{"formula": "Sn₂GeSiO₈", "sg": "Pm, #6", "xc": "SCAN", "computed smallest valence-to-conduction band gap at the same k-point [eV]": 2.111}
{"formula": "potassium chloropalladite", "sg": "P4/mmm, #123", "case": "biaxially strained by +0.75% in the (001) plane", "expt.": "unstrained K2PdCl4 (P4/mmm): optical gap 1.83 eV (single crystal, 8 K, optical absorption)", "xc": "HSE06@PBE", "computed smallest valence-to-conduction band gap at the same k-point [eV]": 3.097}
{"formula": "ordered Ge₀.₂₅Si₀.₇₅C", "sg": "P3m1, #156", "case": "biaxially strained by +1.5% in the (0001) plane", "xc": "HSE06@PBE", "computed smallest valence-to-conduction band gap at the same k-point [eV]": 4.291}
{"formula": "ordered Mg₀.₅Zn₀.₅F₂", "sg": "Cmmm, #65", "case": "-0.8% axial strain in the [010] direction", "xc": "DFT (PBE)", "computed smallest valence-to-conduction band gap at the same k-point [eV]": 5.153}
{"formula": "Y2Se3", "sg": "Pnma", "case": "-1% biaxial strain in the (001) plane", "xc": "DFT (LDA)", "computed smallest valence-to-conduction band gap at the same k-point [eV]": 0.242}
{"formula": "ordered Si₀.₅Ge₀.₅", "sg": "Imm2, #44", "xc": "DFT (LDA)", "computed smallest valence-to-conduction band gap at the same k-point [eV]": 0.383}
{"formula": "SnTiSr₂O₆", "sg": "Fm-3m, #225", "xc": "hybrid DFT (HSE06)", "computed smallest valence-to-conduction band gap at the same k-point [eV]": 4.822}
{"formula": "GeSSe", "case": "two-dimensional structure", "xc": "hybrid DFT (HSE06)", "computed smallest valence-to-conduction band gap at the same k-point [eV]": 1.438}
{"formula": "Rb2PbO3", "sg": "Cmcm", "case": "on the lattice of Cs2PbO3", "xc": "DFT (PBEsol)", "computed smallest valence-to-conduction band gap at the same k-point [eV]": 1.260}
{"formula": "ordered W₀.₅Mo₀.₅Te₂", "sg": "P-6m2, #187", "xc": "GW (G0W0 from PBE)", "computed smallest valence-to-conduction band gap at the same k-point [eV]": 1.263}
{"formula": "S", "sg": "P3221", "xc": "vdW-DF-C09", "computed smallest valence-to-conduction band gap at the same k-point [eV]": 2.037}
{"formula": "KLiTa2O6", "sg": "R3", "case": "at 6 GPa", "xc": "HSE06@PBE", "computed smallest valence-to-conduction band gap at the same k-point [eV]": 4.850}
{"formula": "HfZrBa₂O₆", "sg": "P4/mmm, #123", "case": "under an applied pressure of 8 GPa", "xc": "r²SCANh", "computed smallest valence-to-conduction band gap at the same k-point [eV]": 4.955}
{"formula": "ZB gallium monoarsenide", "expt.": "band gap 1.35 eV (cubic)", "xc": "PBE0", "computed smallest valence-to-conduction band gap at the same k-point [eV]": 1.464}
{"formula": "SnZrSr₂O₆", "sg": "I4/m, #87", "case": "cell parameters taken from Sr₂TiSnO₆", "xc": "HSE03", "computed smallest valence-to-conduction band gap at the same k-point [eV]": 5.968}
{"formula": "perovskite KMgF3", "sg": "Pm-3m", "case": "+2% biaxial strain in the (001) plane", "xc": "HSE06@PBE", "computed smallest valence-to-conduction band gap at the same k-point [eV]": 9.586}